In the lab, TlO3Br (R3m) shows a = 6.149, c = 8.049 Å (KBrO3 type). At the r²SCAN level, TlO$_{3}$Br [R3m] shows a lattice constant a of 6.137 Å, a density of 6.209 g/cm³, a mean distance to the nearest neighbour of 1.921 Å and a mean distance from Br to its 3 nearest neighbours of 1.667 Å. According to HSE, the (010) surface of InSb2Se [P-1] (7.0 Å film) has a theoretical smallest direct gap of 1.554 eV. At the HSEsol level, ZrCoSi [Pnma] shows a density of states within about 0.4 eV of the Fermi level of 0.447 states/eV per atom. At the r²SCAN level, a (110)-oriented MoIr$_{2}$Al surface [P4/mmm] (4.0 Å film) shows a work function of 4.87 eV. At the M06-SX level, Mo substituting for Mg in MgAl2O4 [Cmcm] (1 in 6) (remark: doubtful) shows a theoretical widest gap near the Fermi level of 3.298 eV. According to GGA-PBEsol, Rh2Ga2Ge [C2/m] has a density of states within about 0.4 eV of the Fermi level of 0.510 states/eV per atom. At the GGA-PBEsol level, a neutral $\mathrm{V_{P}}$ center (site 2 of 3) in GaAlPSb [P3m1] (48-atom cell, from the pure elements) (remark: doubtful) shows a formation energy of 2.16 eV. According to GGA-PBEsol, a (001)-oriented BiF$_{2}$Cl surface [Cmcm] (10.8 Å film) has an electron affinity of 4.52 eV. At the r²SCAN level, Zn substituting for Hg (next to 2 Se and 2 Te) in Cd3Hg2Se4Te [P1] (1 in 6) shows a substitution energy of -0.99 eV. According to TASK, a neutral O vacancy (site 1 of 9) in MgC5P2H16O9Cl2 [P-1] (70-atom cell) has a theoretical widest gap near the Fermi level of 5.569 eV and a theoretical gap between filled and empty levels of 5.569 eV. At the AM05 level, a neutral $\mathrm{V_{Au}}$ center (next to 8 Au and 6 Mg) in Mg$_{2}$Au$_{4}$Sn [C2/m] (42-atom cell, from the pure elements) (remark: doubtful: it includes the strain energy of another functional's geometry) shows a formation energy of 0.82 eV. At the HSEsol level, AuAg2 [I4/mmm] shows a density of states within about 0.4 eV of the Fermi level of 0.237 states/eV per atom. Experimentally, LaScO3 (Pnma) has a volume of 13.31 Å³/atom (diffraction). According to GGA-PBEsol, LaScO$_{3}$ [R$\bar{3}$] has a volume of 14.1 Å³/atom. According to vdW-DF-cx, a (100)-oriented ordered Mg$_{0.5}$Zn$_{0.5}$Se surface [Pmn2$_{1}$] (6.1 Å film) has an electron affinity of 3.30 eV. At the vdW-DF3-opt1 level, a $\mathrm{Ta_{Nb}}$ center in TiNbCN [I4$_{1}$md] (1 in 8) shows a density of states within about 0.4 eV of the Fermi level of 0.347 states/eV per atom. At the DFT-LDA level, a neutral $\mathrm{Zn_{Mg}}$ center (site 2 of 3) in ordered Mg$_{0.75}$Zn$_{0.25}$O [C2/m] (32-atom cell) shows a theoretical widest gap near the Fermi level of 2.185 eV and a theoretical gap between filled and empty levels of 2.185 eV. At the r2SCAN+SOC level, Hf$_{6}$CN$_{2}$ [P$\bar{3}$1m] shows a theoretical band gap of 0.00 eV. At the GGA-PBEsol level, a neutral Sn-on-Zn antisite in Rh2ZnSn4 [R-3m] (28-atom cell, from the pure elements) shows a formation energy of 0.10 eV. According to r2SCAN+D3(BJ)-ATM, a neutral $\mathrm{Ge_{In}}$ center (site 6 of 6) in ZnIn$_{6}$GeN$_{8}$ [Pm] (32-atom cell, from the pure elements) has a formation energy of 0.09 eV. At the DFT-LDA level, a (110)-oriented SnAu surface [Pm$\bar{3}$m] (9.9 Å film) shows a work function of 4.59 eV. According to r²SCAN, AlGaSiO5 [Cmc21] (remark: doubtful: two programs disagree under PBEsol) has a hole mass (harmonic mean over directions) of 1.911 m_e. At the GGA-PBEsol level, a neutral $\mathrm{V_{U}}$ center in UAs [Fm$\bar{3}$m] (32-atom cell, As-rich) shows a formation energy of 1.17 eV. At the HISS+SOC level, a (100)-oriented KInTe$_{2}$ surface [I4/mcm] (8.6 Å film) shows an ionization energy of 6.00 eV. According to GGA-PBEsol, Cu$_{3}$SbSe$_{4}$ [P$\bar{4}$3m] has a density of states within about 0.4 eV of the Fermi level of 0.445 states/eV per atom. According to r²SCAN, Ta$_{4}$VRe$_{6}$Si [Amm2] has a mean distance from Ta to its 8 nearest neighbours of 2.716 Å. According to r²SCAN, a $\mathrm{La_{Ba}}$ center in BaRh$_{2}$Zn$_{2}$ [I4/mmm] (1 in 5) has a density of states within about 0.4 eV of the Fermi level of 0.385 states/eV per atom. At the r²SCAN level, a neutral $\mathrm{V_{Mn}}$ center (4-fold site) in Mn$_{4}$SnO$_{8}$ [C2/m] (26-atom cell) (remark: not the ground state) shows a net spin moment of the cell of 25 μB and a largest spin moment on one atom of 3.717 μB. According to HSE, a $\mathrm{Eu_{La}}$ center (site 1 of 2) in C-type La$_{2}$O$_{3}$ (1 in 16) (remark: doubtful: it includes the strain energy of another functional's geometry) has a substitution energy of 1.34 eV. At the HISS level, Zr$_{6}$IrCu$_{5}$ [Cmmm] shows a density of states within about 0.4 eV of the Fermi level of 0.734 states/eV per atom. At the GGA-PBEsol level, a $\mathrm{Ru_{Rh}}$ center in MnRhP [P31m] (1 in 9) shows a lattice constant a of 6.144 Å, a lattice constant c of 3.514 Å, a mean distance from the doped site to its 4 nearest neighbours of 2.324 Å and a change in volume per atom of 0.186 %. At the r²SCAN level, In substituting for W (12-fold site) in W [Pm-3n] (1 in 32) shows a density of states within about 0.4 eV of the Fermi level of 0.476 states/eV per atom. According to r²SCAN, Cd3Hg2S3Se2 [C2] has a formation energy of -0.57 eV/atom.